Simulation summary

Compound & Symmetry & System & Theory & Remark & Result & observed \\
\hline
WPdSi & Pnma & - & DFT-PBE & - & volume per atom 14.8 A^3/atom & - \\
rhombohedral GeSb$_2$Se$_2$Te$_2$ & R3m, #160 & 2D slab, 2 layers thick & DFT-HSE06 & doubtful: the step to a band edge, which was taken from another method's bands, may not hold here & ionization energy 4.78 eV & - \\
orthorhombic Ta$_2$NbGe$_6$ & C222, #21 & (001) surface, 20.4 Å thick film & DFT-PBE & - & average nearest-neighbor distance 2.641 angstrom; separation of the film's two opposite outermost atomic planes 18.61 angstrom; closest atom–atom distance 2.568 angstrom & - \\
monoclinic Hf$_4$AuCu & C2/m, #12 & - & PET-OMAD-S (machine-learned potential) & - & K$_0$ 126 GPa & - \\
monoclinic ordered WS$_{1.75}$Se$_{0.25}$ & Pm, #6 & - & PBE+D3(BJ) & - & lattice parameter a 5.487 angstrom; b lattice parameter 3.169 angstrom; unit-cell edge length c 12.24 angstrom; conventional-cell β 90.02 deg & - \\
orthorhombic NbMo$_3$S$_8$ & Pmm2, #25 & - & optB88-vdW & doubtful & electronic density of states near the Fermi level (within about 0.4 eV) 0.237 states/eV per atom & - \\
α-germanium monoselenide & Pnma, #62 & 2D slab, 4 layers thick & HSE06@PBE & - & calculated energy band gap 1.32 eV & GeSe (Pnma): band gap 1.26 eV (nanostructure, 4 layers, diffuse reflectance) \\
chalcopyrite GaP$_{0.5}$As$_{0.5}$ & I-42d, #122 & - & HSE06@PBE & - & calculated energy band gap 1.99 eV & GaP0.5As0.5 (alloy, F-43m): band gap 2.0 eV (300 K) \\
trigonal GeSi$_2$ & P3m1, #156 & - & DFT-PBE & - & calculated energy band gap 0.54 eV & - \\
hexagonal CoZn & P6/mmm, #191 & - & PET-OMat-S (machine-learned potential) & - & volume per atom 14.5 A^3/atom & - \\
trigonal Ge$_2$Si & P3m1, #156 & neutral Ge-site vacancy (next to 1 Ge and 3 Si), supercell size: 24 atoms, chemical potential limit: Ge-rich & DFT (LDA) & doubtful: it includes the strain energy of another functional's geometry & formation energy E$_f$ 2.63 eV & - \\
trigonal GeSi$_4$C & P3m1, #156 & neutral Si-site vacancy (site 3 of 4), 24-site supercell & DFT-r2SCAN & - & electronic density of states near the Fermi level (within about 0.4 eV) 0.173 states/eV per atom & - \\
orthorhombic Ni$_{12}$Al$_2$BiSb & Fmm2, #42 & - & MACE-MPA-0 (machine-learned potential) & - & enthalpy of formation -0.19 eV/atom & - \\
orthorhombic CoNi$_4$Al$_2$Si$_3$ & Amm2, #38 & - & DFT (LDA) & - & calculated energy band gap 0.00 eV & - \\
CSn7 & P-43m & - & DFT (LDA) & - & electronic density of states near the Fermi level (within about 0.4 eV) 0.354 states/eV per atom & - \\
PbFCl & Pmmn & neutral F interstitial, under -2% of biaxial strain in the (100) plane, 24-atom cell, from the pure elements & r²SCAN+rVV10 & doubtful: it includes the strain energy of another functional's geometry & formation energy E$_f$ 0.19 eV & - \\
IrGe & Pnma & (001) surface, 6.3 Å film & DFT-r2SCAN & doubtful: the average over energy may be far from the value at the Fermi level itself, and can even change the other way & electronic density of states near the Fermi level (within about 0.2 eV) 0.426 states/eV per atom & - \\
orthorhombic Cu$_2$GaAlO$_4$ & Pnnm, #58 & (001) surface, 4.4 Å thick film & LAK & - & calculated smallest direct gap 1.092 eV & - \\
HfTaS2Se2 & P2/m & sheet, 1 layer & PBE+D3(BJ) & - & average nearest-neighbor distance 2.532 angstrom; z$_{max}$ − z$_{min}$ of the atomic positions 3.336 angstrom; lattice parameter a 3.517 angstrom; b lattice parameter 6.115 angstrom & - \\
Cs3Sn2PbBr9 & P-3m1 & - & MACE-MPA-0 (machine-learned potential) & - & enthalpy of formation -1.41 eV/atom & - \\
NiAs-type chromium monotelluride & P6$_3$/mmc, #194 & (10-10) surface, 10.7 Å thick film & MACE-MPA-0 (machine-learned potential) & - & surface energy γ 0.47 J m-2 & - \\
zinc-blende gallium(III) phosphide & F-43m, #216 & Ge-for-P substitution, sublattice concentration 1/16 & DFT-PBEsol & - & lattice parameter a 5.451 angstrom; average distance from the impurity site to the 4 nearest atoms 2.395 angstrom; atomic volume change ΔΩ/Ω$_0$ 0.787 % & - \\
monoclinic Bi$_2$Sb$_2$SeTe$_5$ & Pm, #6 & - & r²SCAN+D4 & doubtful: it includes the strain energy of another functional's geometry & enthalpy of formation -0.22 eV/atom & - \\
Bi2Se & P-3m1 & (10-10) surface, 10.8 Å film & r²SCAN+D3(BJ)-ATM & doubtful & electronic density of states near the Fermi level (within about 0.2 eV) 0.215 states/eV per atom & - \\